Simulation summary

Bi4P3Te (space group Pm)
functional: r²SCAN
mean atomic volume: 28.5 A^3/atom

RhPd3 (space group I4/mmm)
functional: r²SCAN
mean atomic volume: 14.8 A^3/atom

Mo6Ni7 intermetallic (space group R-3m)
functional: r²SCAN
mean atomic volume: 12.7 A^3/atom

Sc2MoO6 (scandium molybdenum oxide) (space group P321)
functional: r²SCAN
mean atomic volume: 11.6 A^3/atom

ordered In0.5Al0.5As (space group R3m)
functional: HSE06+D3
mean atomic volume: 24.6 A^3/atom

LaAg3Sn2 intermetallic (space group C2/m)
functional: r²SCAN+rVV10
mean atomic volume: 22.7 A^3/atom

chalcopyrite silver gallium sulfide
functional: r²SCAN
mean atomic volume: 21.5 A^3/atom
expt.: volume = 21.30 Å³/atom (diffraction)

Pb5(PO4)3F (space group P63/m)
functional: r²SCAN
mean atomic volume: 15.0 A^3/atom

SmPd2Ga2 intermetallic (space group I4/mmm)
functional: r²SCAN
mean atomic volume: 18.6 A^3/atom
expt.: volume = 18.52 Å³/atom (298 K, diffraction)

SrCdGeS4 (space group Ama2)
functional: r²SCAN
mean atomic volume: 24.8 A^3/atom

rock-salt TiN (space group Fm-3m)
functional: MS2
mean atomic volume: 9.4 A^3/atom
expt.: volume = 9.49 Å³/atom (diffraction)

Sr23BeHf4O32 (strontium beryllium hafnium oxide) (space group Cm)
functional: GGA-PBEsol
mean atomic volume: 16.9 A^3/atom

Ag6HgSiSe6 (space group Pmn21)
functional: r²SCAN+rVV10
mean atomic volume: 22.8 A^3/atom

Cs2SiS3 (space group C2/m)
functional: r²SCAN+rVV10
mean atomic volume: 32.4 A^3/atom

Ba2TaN3 (barium tantalum nitride) (space group C2/c)
functional: HSE06+D3
mean atomic volume: 19.3 A^3/atom

CsLi2BS3 (space group Pnma)
functional: r²SCAN+rVV10
mean atomic volume: 22.6 A^3/atom
expt.: volume = 23.10 Å³/atom (diffraction)

K3ZnH5 (potassium zinc hydride) (space group I4/mcm)
functional: r²SCAN
mean atomic volume: 17.2 A^3/atom
expt.: volume = 17.83 Å³/atom (diffraction)

PrMnCoGe2 (praseodymium manganese cobalt germanide) (space group I-4m2)
functional: r²SCAN
mean atomic volume: 17.9 A^3/atom

low-pressure magnesium boron nitride
functional: r²SCAN
mean atomic volume: 12.4 A^3/atom
expt.: volume = 12.46 Å³/atom (diffraction)

GeO (space group P212121)
functional: r²SCAN
mean atomic volume: 15.5 A^3/atom

Ba2Sb2O7 (space group Cmcm)
functional: r²SCAN
mean atomic volume: 15.1 A^3/atom

Pd8Ge2As (space group R-3c)
functional: r²SCAN
mean atomic volume: 15.0 A^3/atom

SrSi2 (space group Pnma)
functional: r²SCAN+rVV10
mean atomic volume: 25.5 A^3/atom
expt.: SrSi2 (P4132): volume = 23.26 Å³/atom (diffraction)

Ni9Ge4B2 (space group I-42m)
functional: r²SCAN
mean atomic volume: 10.9 A^3/atom